Simulation summary

yttrium platinum phosphide (Y₂Pt₆P) (space group C2/m, no. 12) / revTPSS (remark: doubtful: it includes the strain energy of another functional's geometry) / formation enthalpy: -0.9 eV per atom
intermetallic CePd₂Al₃In₅ (space group Cm, no. 8) / HSE06 hybrid DFT (remark: doubtful: it includes the strain energy of another functional's geometry) / formation enthalpy: -0.6 eV per atom
WMo4Ge10 (space group Fmmm) / DFT-LDA (remark: doubtful: it includes the strain energy of another functional's geometry) / formation enthalpy: -0.2 eV per atom
intermetallic Mg₈Rh₃Au (space group C2/m, no. 12) / PET-MAD-S 1.6 (machine-learned potential) / formation enthalpy: -0.4 eV per atom
strontium platinum copper arsenide (SrPtCuAs₂) (space group P4/nmm, no. 129) / N12 (remark: doubtful: it includes the strain energy of another functional's geometry) / formation enthalpy: -0.6 eV per atom
intermetallic Rh₂Pt (space group I4/mmm, no. 139) / rev-vdW-DF2 (remark: doubtful: it includes the strain energy of another functional's geometry) / formation enthalpy: 0.0 eV per atom
scandium nickel bismuth antimonide (Sc₂Ni₂BiSb) (space group R3m, no. 160) / DFT-LDA (remark: doubtful: it includes the strain energy of another functional's geometry) / formation enthalpy: -0.8 eV per atom
palladium bismuth selenide (Pd₅BiSe₂) (space group I4/mmm, no. 139) / r2SCAN+D3(BJ) / formation enthalpy: -0.3 eV per atom
Pd₄Pt₄SiGe₃ (space group I4mm, no. 107) / MACE-MPA-0 (machine-learned potential) / formation enthalpy: -0.5 eV per atom
NbRh2Al3 (space group P4/mmm) / r2SCAN meta-GGA / formation enthalpy: -0.9 eV per atom
silver indium telluride (space group Pna2₁, no. 33) / r2SCAN meta-GGA / formation enthalpy: -0.4 eV per atom [experiment: AgInTe2 (I-42d): formation enthalpy = -115.1 kJ/mol (powder, 298 K, solid-state EMF at 420-489 K)]
silver aluminum indium selenide (AgAl₄InSe₈) (space group P4̄2m, no. 111) / WC / formation enthalpy: -0.7 eV per atom
Ba2ZnSeO6 (space group Fm-3m) / r2SCAN meta-GGA / formation enthalpy: -2.0 eV per atom
barium diselenide (space group C2/c, no. 15) / GGA-PBEsol / formation enthalpy: -1.4 eV per atom
rubidium palladium oxide (Rb₂PdO₂) (space group Cmc2₁, no. 36) / WC (remark: doubtful: it includes the strain energy of another functional's geometry) / formation enthalpy: -1.1 eV per atom
Zr₄Ni₈AlGaSb₂ (space group C2/m, no. 12) / GGA-PBEsol / formation enthalpy: -0.6 eV per atom
V₂GaC MAX phase / DFT-LDA (remark: doubtful: it includes the strain energy of another functional's geometry) / formation enthalpy: -0.6 eV per atom
intermetallic Hf₂CuIn (space group I4/mmm, no. 139) / GGA-PBEsol / formation enthalpy: -0.2 eV per atom
intermetallic Ca₅InGa₂ (space group I4/mcm, no. 140) / r2SCAN+D3(BJ) / formation enthalpy: -0.5 eV per atom
barium bismuth oxide (BaBi₂O₆) (space group Fddd, no. 70) / r2SCAN+rVV10 / formation enthalpy: -1.5 eV per atom
Nb₄GeSe₈ (space group C2/m, no. 12) / rVV10 / formation enthalpy: -0.7 eV per atom
intermetallic YIr₅ (space group P6/mmm, no. 191) / MACE-MPA-0 (machine-learned potential) / formation enthalpy: -0.3 eV per atom
magnesium indium nitride (Mg₂InN) (space group P6₃/mmc, no. 194) / HSE06 hybrid DFT (remark: doubtful: it includes the strain energy of another functional's geometry) / formation enthalpy: -0.5 eV per atom
Na4LiRuO4 (space group C2) / SevenNet-0 (machine-learned potential) / formation enthalpy: -1.3 eV per atom
Sc2VAsO8 (space group I-4m2) / GGA-PBEsol / formation enthalpy: -2.6 eV per atom
intermetallic MnZn₁₁Ga (space group Cm, no. 8) / MACE-MPA-0 (machine-learned potential) / formation enthalpy: 0.0 eV per atom
intermetallic Y₂RhGa₃ (space group P6₃/mmc, no. 194) / r2SCAN+rVV10 / formation enthalpy: -0.8 eV per atom
Sr5Sn2 (space group C2/c) / PET-OMat-S (machine-learned potential) / formation enthalpy: -0.5 eV per atom
intermetallic Fe₂CoPt₇Ni₄ (space group P4mm, no. 99) / SevenNet-l3i5 (machine-learned potential) / formation enthalpy: -0.1 eV per atom
Rb2TeBr4I2 (space group I4/m) / HSE06 hybrid DFT / formation enthalpy: -1.1 eV per atom
AsP (space group P2₁/m, no. 11) / rVV10 / formation enthalpy: 0.1 eV per atom
TaPt8 (space group I4/mmm) / DFT-LDA (remark: doubtful: it includes the strain energy of another functional's geometry) / formation enthalpy: -0.4 eV per atom